Calculated properties

Formula & Symmetry & System & Theory & Remark & Result & experiment \\
\hline
GeSi3O8 & P3 & at 1.5 GPa & PET-OMAD-S+D3(BJ) (machine-learned potential) & - & average volume per atom 15 Å³ per atom & - \\
GaBP₂ & P4̄m2, tetragonal & - & MACE-MPA-0 (machine-learned potential) & - & average volume per atom 16 Å³ per atom & - \\
ordered Si₀.₅Sn₀.₅ & R3m, rhombohedral & - & rSCAN & - & hole conductivity effective mass (directional harmonic mean) 0.132 m_e & - \\
PdPt₅ & P6̄m2, hexagonal & - & LDA & - & average volume per atom 15 Å³ per atom & - \\
BaCaZr₂O₆ & Imm2, orthorhombic & +4.5% shear strain between [001] and [010] & PBEsol & - & strain-induced change in total energy 7.243 meV per atom; shear stress 3.711 GPa & - \\
GaScAl2O6 & R3 & -2.25% biaxial strain in the (0001) plane & PET-MAD-S 1.6+D3(BJ) (machine-learned potential) & - & average volume per atom 9 Å³ per atom & - \\
antiperovskite Ca₃PbO & - & +1% uniaxial strain along [110] & PBEsol0 & - & calculated bandgap 0.3 eV & - \\
YLuO₃ & P3̄m1, trigonal & - & PBE & - & conduction-band effective mass 0.84 m_e & - \\
zincblende cadmium selenide & - & at 2 GPa & PET-OMAD-S (machine-learned potential) & without LO-TO splitting & maximum zone-center phonon frequency (no LO-TO splitting) 178 cm⁻¹ & CdSe (zincblende, F-43m) at ambient pressure: zone-centre TO phonon = 169 cm⁻¹ (300 K) \\
Be₃CdS₂Te₂ & R3m, rhombohedral & on the lattice of Be3ZnS2Te2 & MACE-MPA-0 (machine-learned potential) & - & C44 22.82 GPa & - \\
FePt (iron platinum) & Pm3̄m, cubic & - & r2SCAN & not the ground state & average volume per atom 14 Å³ per atom & FePt (P4/mmm): volume = 13.70 Å³/atom (diffraction) \\
TiSn2S3Se3 & P3m1 & -0.75% biaxial strain in the (0001) plane & LDA & doubtful: the gap is so narrow that the bands may be crossed or inverted & calculated bandgap 0.0 eV & - \\